Task: estimate the PBEsol result for KRb5Au2Br4 (C2/m).
Answer: polycrystalline shear modulus in the Voigt-Reuss-Hill approximation 6.38 GPa, Young's modulus E in the Hill approximation 16.47 GPa, polycrystalline Poisson's ratio ν (Hill average) 0.290, speed of sound (longitudinal, polycrystalline) 2.285 km s⁻¹ and transverse elastic wave velocity in the polycrystal 1.243 km s⁻¹

Q: What does r2SCAN give for WO3 (tungsten oxide) (P-421m) (under biaxial strain of +1.5% in the (110) plane)?
A: The volume per atom is 14.2 Å3/atom.
As measured, unstrained WO3 (P21/c) has a volume of 13.22 Å³/atom (diffraction).

Q: What does r2SCAN give for TlIBr6 (P-1)?
A: The theoretical density is 4.479 g/cm^3, the mean distance to the closest neighbouring atom is 2.701 angstrom, the a-axis lattice constant is 5.409 angstrom, the cell length b is 7.248 angstrom, the unit cell dimension c is 8.320 angstrom and the mean distance d_avg of the 6 nearest atoms from the Tl site is 3.490 angstrom.

Task: estimate the optB86b-vdW result for Cr2B3 (chromium boride) (Cmcm).
Answer: E_form -0.42 eV atom⁻¹

Task: estimate the PBEsol result for Co4PdAl5 intermetallic (P4/mmm).
Answer: E_form -0.67 eV atom⁻¹

Q: What does r2SCAN give for Hg3Zn5S6Se2 (P3m1)?
A: The a-axis lattice constant is 3.959 angstrom, the unit cell dimension c is 26.63 angstrom, the theoretical density is 5.875 g/cm^3 and the mean distance to the closest neighbouring atom is 2.403 angstrom.

Task: estimate the vdW-DF-cx result for rhombohedral ScCuO2.
Answer: volume per atom 12.7 Å3/atom
Measurements on ScCuO2 (R-3m) find a volume of 12.75 Å³/atom (diffraction).

Task: estimate the HSE06+D3 result for ZrSn2S4Se2 (C2/m) (+1.5% biaxial strain in the (001) plane).
Answer: volume per atom 24.9 Å3/atom

Task: estimate the PET-OMAD-S (machine-learned potential) result for Sc4CSeS2 (Cmme).
Answer: bulk modulus 105 GPa

Task: estimate the PET-OMat-S+D3(BJ) (machine-learned potential) result for ordered GeTe0.5S1.5 (C2) (ε_[010] = -1%, uniaxial).
Answer: strain energy per atom 0.179 meV per atom and uniaxial stress σ (positive in tension) -0.220 GPa

Q: What does HSE06 give for B5AlN4P2 (R3)?
A: The optical absorption threshold at 10 per micron is 4.230 eV, the optical reflectivity at a wavelength of 589 nm is 19.71 %, the index of refraction at 589 nm is 2.597, the extinction coefficient at 589 nm is 0.000, the index of refraction at 193 nm is 2.930 and the extinction coefficient at 193 nm is 1.470.

Q: What does HSE06 give for Ge5 Se12 Sn1 (C2)?
A: The calculated band gap is 2.56 eV.

Task: estimate the EV93 result for C1 P1 V3 (Cmcm) (under biaxial strain of +0.5% in the (001) plane).
Answer: N(E) within ~0.2 eV of EF 0.740 states/eV per atom

Q: What does GFN1-xTB (tight binding) give for SnGe11 (C222) (-0.5% biaxial strain in the (010) plane)?
A: The N(E) within ~0.4 eV of EF is 0.065 states/eV per atom, the strain energy per atom is 0.427 meV per atom and the half-trace of the in-plane stress tensor (compression negative) is -0.540 GPa.

Q: What does r2SCAN give for delafossite AgAlO2 (R-3m) (-0.8% uniaxial strain along [1-100])?
A: The strain energy per atom is 0.712 meV per atom and the uniaxial stress σ (positive in tension) is -2.374 GPa.

Q: What does HLE16 give for ordered Ga0.5In0.5P0.5As0.5 (Pmm2)?
A: The calculated smallest direct gap is 0.729 eV.

Q: What does PBEsol give for epsilon-NbN (P63/mmc) (at p = 3 GPa)?
A: The calculated band gap is 0.00 eV.
When NbN (δ, cubic, Fm-3m) at ambient pressure is measured, the band gap is 0 eV (a metal, no gap).

Q: What does PBEsol give for Zr3CrIn2C2 (P3m1)?
A: The transverse elastic wave velocity in the polycrystal is 3.412 km s⁻¹ and the Debye temperature from elastic constants is 441.1 K.

Q: What does PBEsol+DMFT give for SrPd3Cu2 (P6/mmm) (on the lattice of SrPd3Au2)?
A: The largest screened d-shell local moment in the paramagnetic phase is 0.014 μ_B, the maximum equal-time d-shell moment is 0.530 μ_B and the QP mass enhancement is 1.017.

Q: What does PBEsol give for TaZr4W5 intermetallic (P4/mmm) (at the lattice parameters of TaNb4W5)?
A: The bulk modulus is 252 GPa.

Q: What does r²SCAN+rVV10 give for Al2 S1 Se2 (P-3m1)?
A: The volume per atom is 20.7 Å3/atom.

Q: What does HSE12 give for ordered Hf0.5Ti0.5Nb0.5Ta0.5C2 (P-1) (under biaxial strain of -1.6% in the (100) plane)?
A: The N(E) within ~0.4 eV of EF is 0.211 states/eV per atom.

Task: estimate the r2SCAN result for Ge1 O4 Ti1 (I-4) (+1.5% (001) biaxial strain, out-of-plane dimension fixed).
Answer: electron band mass 2.26 m_e

Q: What does PBEsol give for W2GaC (R-3m)?
A: The volume per atom is 13.0 Å3/atom.